DFT results

HfTe (P4/nmm)
functional: r2SCAN meta-GGA
volume per atom: 25.8 Å3/atom

Dy2CuS (Cmcm)
functional: r2SCAN meta-GGA
r2SCAN resistivity of a square wire of width 8 nm at 300 K, including any spin-orbit correction: 40.0 uOhm cm
electron transport relaxation time τ_tr at 300 K (Drude model, r2SCAN, incl. any SOC correction): 10.9 fs
electrical resistivity due to phonon scattering at 77 K in the Ziman approximation, using r2SCAN with any correction for spin-orbit interaction: 7.02 uOhm cm
r2SCAN plasma frequency: 3.51 eV
r2SCAN phonon-limited temperature coefficient of resistivity α at 300 K with any correction for spin-orbit coupling: 0.351 % per K
ρ_max/ρ_min over directions (r2SCAN, SOC-corrected where applicable): 4.07

Ag6SiO4(SO4) (I41/amd)
functional: r2SCAN meta-GGA
net magnetic moment μ: 0.00 μB/atom

trigonal thallium molybdate
functional: r2SCAN+rVV10
net magnetic moment μ: 0.00 μB/atom

(10-11)-oriented Mg2ZnP2 surface (P3m1)
functional: r2SCAN+rVV10
E_surf: 0.73 J/m²

KInTe2 (I4/mcm)
functional: Boltzmann equation in the hybrid HSE06
proportion of lattice thermal conductivity due to interband phonon tunnelling at 300 K (Boltzmann transport, HSE06): 5.77 %
max/min LTC anisotropy at 300 K (DFT-HSE06 + BTE): 4.11
lattice thermal conductivity along the least conductive direction at 300 K (BTE, HSE06): 0.56 W/(m K)
mean ratio of phonon linewidth to phonon frequency at 300 K from the Boltzmann equation with HSE06 force constants: 3.50 %
average lattice thermal conductivity at 300 K from the Boltzmann transport equation (HSE06): 1.14 W/(m K)
κ_l,avg (HSE06, T = 300 K, grain size 20 nm): 0.673 W/(m K)

Ca5In2Sb6 (Pbam)
functional: Boltzmann equation in r2SCAN+rVV10
off-diagonal share of the lattice thermal conductivity at 300 K from r2SCAN Boltzmann transport: 11.80 %
ratio of largest to smallest principal lattice thermal conductivity at 300 K from the phonon Boltzmann equation at the r²SCAN level: 1.83
lowest directional κ_L at 300 K (r2SCAN, phonon BTE): 1.11 W/(m K)
average phonon linewidth-to-frequency ratio at 300 K from the Boltzmann transport equation with r2SCAN: 2.05 %
isotropically averaged lattice contribution to the thermal conductivity at 300 K (vdW-corrected r2SCAN): 1.42 W/(m K)
experiment: thermal conductivity = 1.1 W/(m K) (polycrystal, 320 K, less the electrons' part)

RbZn(SO4)Cl (P21/c)
functional: AMSET without the carriers' screening of phonons (r2SCAN's bands fitted to HSE06's, with spin-orbit coupling)
polar optical phonon (POP) fraction of intrinsic electron scattering at 900 K: 99 %
n-type power factor anisotropy at 900 K (AMSET, best-axis peak over worst-axis value at the same doping): 1.3
maximum n-type power factor along the best axis at 900 K (AMSET): 1.6 μW/(cm K²)
AMSET n-type conductivity at 900 K for n = 10¹⁹ cm⁻³: 5 S/cm
μ_e (n = 10¹⁹ cm⁻³, 900 K, AMSET): 3 cm2/V·s

Sc8Se3S4 (C2/m)
functional: anisotropic Eliashberg theory in r2SCAN
superconducting transition temperature from anisotropic Eliashberg theory with the r2SCAN functional: 0.5 K

hexagonal gallium(III) sulfide
functional: r2SCANh
volume per atom: 21.9 Å3/atom
experiment: Ga2S3 (Cc): volume = 21.34 Å³/atom (294 K, diffraction)

GeSi3O8 (Immm)
functional: r2SCAN meta-GGA
proportion of the positive part of the thermal expansion coefficient α at 300 K cancelled by phonons with Grüneisen parameter γ < 0, from the r2SCAN functional: 0.00 %
orientationally averaged coefficient of linear thermal expansion α_L at 300 K from fully quasiharmonic r²SCAN calculations: 4.9 ppm/°C
r2SCAN linear thermal expansion coefficient (LTEC) along the direction of maximum expansion at 300 K: 7.3 ppm/°C
min. directional CLTE (r2SCAN, 300 K): 1.6 ppm/°C
minimum axial CTE at 300 K (r2SCAN): 1.6 ppm/°C

AlZr3N4 (Pm-3m)
functional: r2SCAN meta-GGA
mass per unit volume: 6.42 g/cm3
energy relative to the most stable decomposition products: 312 meV atom⁻¹
cohesive energy: 6.54 eV atom⁻¹
electronic density of states at the Fermi level N(E_F): 0.29 per eV per atom

ZrNbB3 (Cmcm)
functional: r2SCAN meta-GGA
compression modulus: 257 GPa

LuZnSn (P63/mmc)
functional: r2SCAN meta-GGA
volume per atom: 22.0 Å3/atom

Sn3S4 (C2/m)
functional: HSE06 hybrid DFT
theoretical bandgap energy: 0.74 eV

CaLa4Si3O13 (P63)
functional: r2SCAN meta-GGA
r2SCAN-BTE κ_l ∥ a at 300 K: 1.80 W/(m K)
κ_L along b at 300 K (r2SCAN, phonon BTE): 1.80 W/(m K)
κ_L,c(300 K) from DFT (r2SCAN) + phonon BTE: 2.03 W/(m K)
phonon mean-free-path at a normalised accumulated thermal conductivity of 0.5 at 300 K (Peierls–Boltzmann equation, r²SCAN): 24.9 nm
mean κ_lat at 300 K with no phonon–isotope scattering (r2SCAN phonon BTE): 1.89 W/(m K)
four-phonon scattering fraction for heat-carrying modes at 300 K from the Boltzmann transport equation with r2SCAN: 18.6 %
experiment: CaLa4Si3O13 (P63/m): thermal conductivity = 1.9 W/(m K) (single crystal, along c)

FeV2O6 (P-1)
functional: r2SCAN+U
compression modulus: 92 GPa

(3 1 -2)-oriented Fe3Co7 surface (C2/m)
functional: r2SCAN+rVV10
E_surf: 2.85 J/m²

Sr5Ga3 (I4/mcm)
functional: G0W0@r2SCAN
G0W0 electron lifetime at 2 eV: 3.7 fs
single-shot GW inelastic MFP of excited electrons at 2 eV: 0.8 nm
single-shot GW inelastic MFP of excited electrons at 5 eV: 0.3 nm
hot-hole lifetime at 2 eV (G0W0): 1.2 fs
hole λ_inel (2 eV, G₀W₀): 0.3 nm

Cd2GeTe4 (I-4)
functional: r2SCAN with independent particles and HSE06's gap, at long wavelengths
long-wavelength birefringence in the independent-particle approximation: 0.040
independent-particle refractive index in the long-wavelength limit: 3.12

Li3MgGe (Cmcm)
functional: r2SCAN+rVV10
theoretical bandgap energy: 0.00 eV

alpha-Al2O3 (R-3c)
functional: r2SCAN+rVV10
compression modulus: 260 GPa
experiment: bulk modulus = 252 GPa (300 K, isothermal, isotropic average from single-crystal moduli)

Bi4Te5S (R-3m)
functional: optB86b-vdW
formation energy from the elements: -0.26 eV atom⁻¹

(0 0 1)-oriented BaSrPb2O6 surface (Pmc21)
functional: r2SCAN meta-GGA
E_surf: 0.99 J/m²

(1 -1 1)-oriented Ni7PtGe8 surface (P-1), without spin polarization
functional: r2SCAN meta-GGA
E_surf: 1.41 J/m²

Ni2Mn3O8 (Pmn21)
functional: r2SCAN+U
min ω_opt(Γ): 64 cm-1

RbInO (C2/m)
functional: r2SCAN meta-GGA
volume per atom: 25.3 Å3/atom

Nb3Mo3Al2 (R32)
functional: r2SCAN meta-GGA
shear modulus G: 92 GPa
elastic modulus (E): 240 GPa

Ba12Ga3O4 (Im-3)
functional: r2SCAN+rVV10
formation energy from the elements: -1.34 eV atom⁻¹

Na3Sn5 (I4/mmm)
functional: r2SCAN meta-GGA
shear modulus G: 19 GPa
elastic modulus (E): 48 GPa

CaCuO2 (P4/mmm)
functional: r2SCAN meta-GGA
mass per unit volume: 4.84 g/cm3
energy relative to the most stable decomposition products: 8 meV atom⁻¹
cohesive energy: 4.92 eV atom⁻¹

(2 2 1)-oriented LiPd6In8 surface (Pm-3m)
functional: r2SCAN meta-GGA
E_surf: 0.89 J/m²